Computed values

* TaCuAl in P4/nmm, #129: PET-OMat-S (machine-learned potential) elastic stiffness constant C44 40.87 GPa, Poisson's ratio (Hill) 0.404
* skippenite (Bi2Se2Te) in R-3m: PET-OMat-S+D3(BJ) (machine-learned potential) lowest ω_opt(Γ) (< 0 if imaginary) 46.41 1/cm
* Hf5Ag in P4/mmm: MACE-MPA-0 (machine-learned potential) bulk modulus B 113 GPa
* PtZnAg₂ in P-6m2, #187: SOGGA formation enthalpy 0.0 eV/atom
* GaAl2BAs4 in Amm2: LAK electron effective mass 0.21 m_0
* Gd₂In in P6₃/mmc, #194: GGA-PBEsol total magnetic moment per atom 5.0 μB per atom
* BaZn2O3 in Immm: GGA-PBEsol Debye temperature Θ_D from the average sound velocity 403.7 K, directional harmonic mean hole mass ⟨1/m_h*⟩⁻¹ 0.903 m_0
* Sc₂TiS₄ in Cmmm, #65: MACE-MPA-0 (machine-learned potential) cell volume per atom 19 Å3/atom
* L12-ordered NiPt₃: WC (remark: doubtful) total magnetic moment per atom 0.3 μB per atom
* ZrTi₂Si₆ in C222, #21: WC electronic DOS in a window of about ±0.2 eV centered on the Fermi energy 0.432 states/eV per atom
* Hf₂AlC in R3m, #160, cell parameters taken from Hf₂GaC: GGA-PBEsol electronic DOS in a window of about ±0.2 eV centered on the Fermi energy 0.280 states/eV per atom, ⟨v_F⟩ 5.550 10⁵ m/s
* Ta₂NbC₃ in Amm2, #38: r²SCAN cell volume per atom 12 Å3/atom
* MgTe in Fm-3m, +1% biaxial strain in the (001) plane: LDA cell volume per atom 25 Å3/atom; vs experimental value: unstrained MgTe (P63mc): volume = 33.00 Å³/atom (diffraction)
* InNiSb in F-43m, #216: rev-vdW-DF2 electronic DOS in a window of about ±0.2 eV centered on the Fermi energy 0.390 states/eV per atom, ⟨v_F⟩ 7.405 10⁵ m/s, free-carrier plasma energy averaged over all directions 5.286 eV, directionally averaged resistivity–mean free path product 13.50 10⁻¹⁶ Ω m²
* Na₂BeGeSe₄ in I-4, #82: PBEsol+D3 calculated band gap 1.9 eV
* ZnSiN₂ in R-3m, #166, +0.5% uniaxial strain parallel to [0001]: r²SCAN cell volume per atom 9 Å3/atom